Computed values

At the r2SCAN+rVV10 level, Cs3NaPb8O18 in P63/mmc shows a density of 6.35 g cm⁻³, an energy above the lowest-energy combination of other phases of 66 meV per atom and an E_coh of 3.81 eV/atom. As measured, PbSbO2Br (alloy, I4/mmm) has a band gap of 2.67 eV (UV/Vis diffuse reflectance). According to HSE06 hybrid DFT, PbSbO2Br in Cmcm, #63 has a computed Eg of 2.77 eV. According to HSE06 hybrid DFT, CdVO3Cl in C2/m, #12 has a computed Eg of 3.68 eV. At the r2SCAN meta-GGA level, SrNi5 in Cmcm, #63 shows a net magnetization of 0.47 μ_B/atom.